DFT results

According to PBEsol, MnCuGa in #189 has a K_0 of 134 GPa.
According to r2SCAN, Ga₂AlAsTeS₂ in #8 has a V/N of 24.1 Å³ per atom.
At the PBEsol level, the neutral V_Cu defect in LiCu₃TiTe₄ in #215 (relative to the pure elements, supercell of 36 atoms) (remark: doubtful) shows a formation energy E_f of 0.77 eV.
At the r2SCAN+SOC level, a (10-11) slab of RuPt in #166 (4.7 Å thick film) shows a calculated band gap of 0.00 eV.
At the r2SCAN level, In₄AlGaAs₂Sb₄ in #21 shows a DOS within ~0.4 eV of E_F of 0.389 states/eV per atom.
At the HSE06 level, the Sn_Ga defect in AgZn₂GaSe₄ in #121 (substituted fraction x = 1/4) shows a calculated largest gap near E_F of 1.253 eV and a calculated electronic gap between occupied and empty levels of 0.000 eV.
At the AM05 level, palmierite-type Ba₃Nb₂O₈ in #166 shows a calculated largest gap near E_F of 4.643 eV and a calculated electronic gap between occupied and empty levels of 4.643 eV.
According to r2SCAN, the neutral Sn_Au defect in AuCuNi₃Sn₂ in #1 (relative to the pure elements, supercell of 35 atoms) has a formation energy E_f of -0.31 eV.
According to LAK, anti-NiAs-type RhB has a DOS within ~0.4 eV of E_F of 0.120 states/eV per atom.
According to PBEsol, KNaZnSe₂ in #15 has a formation energy from the elements of -0.94 eV per atom.
According to HSE12, an ultrathin sheet of MgTe in #166 (number of layers: 4) has a calculated direct gap E_g,dir of 3.504 eV. In experiments on bulk MgTe (F-43m), the band gap is 3.5 eV (quoted in the Experimental column of Table 1).
According to r2SCAN, a (110) slab of La₂AgCu in #26 (3.7 Å thick film) has a DOS within ~0.2 eV of E_F of 1.294 states/eV per atom.
According to r2SCAN, a neutral Ge-on-Ca antisite in Ca2Cu4ZnGe3 in P-4m2 (30-atom cell) has a DOS within ~0.4 eV of E_F of 0.376 states/eV per atom.
At the HSE06 level, the In_Te defect in Rb₂TeCl₆ in #87 (substituted fraction x = 1/4) (remark: doubtful: the k-mesh, or the interpolation on it, may be too coarse) shows a calculated largest gap near E_F of 2.975 eV. In the lab, undoped Rb2TeCl6 (Fm-3m) shows an optical gap of 2.38 eV (300 K, diffuse reflectance).
According to MS0, the Fe_Ta defect (site 1 of 2) in BiTaO₄ in #2 (substituted fraction x = 1/4) (remark: doubtful: it includes the strain energy of another functional's geometry) has a ΔE_sub of 7.04 eV.
According to HISS, In₅GaTeSe₅ in #156 has a calculated largest gap near E_F of 1.177 eV and a calculated electronic gap between occupied and empty levels of 1.177 eV.